DFT results

B4 Cr1 Fe1 (#187) by DFT (LDA) -> density of states N(E) averaged over approximately E_F ± 0.2 eV 0.478 states/eV per atom
Ba1 Br1 N1 Na2 (#123), with the lattice vectors of Na2BaNI by PET-OMat-S (machine-learned potential) -> B_0 20 GPa
cubic fluorite SnO2 by DFT-PBE -> cell volume per atom 11.4 A^3/atom; vs measured: SnO2 (P42/mnm): volume = 11.91 Å³/atom (diffraction)
Bi2 O6 Sc1 Ti1 (#146), -4.5% equibiaxial strain in (0001) by DFT-PBE -> cell length a 5.545 Å, lattice parameter c 14.80 Å, crystallographic density D_x 7.670 g/cm³, mean nearest-neighbour (NN) spacing 2.084 Å, smallest first-neighbour distance of bismuth 2.379 Å, longest Bi bond length in the first coordination shell 2.513 Å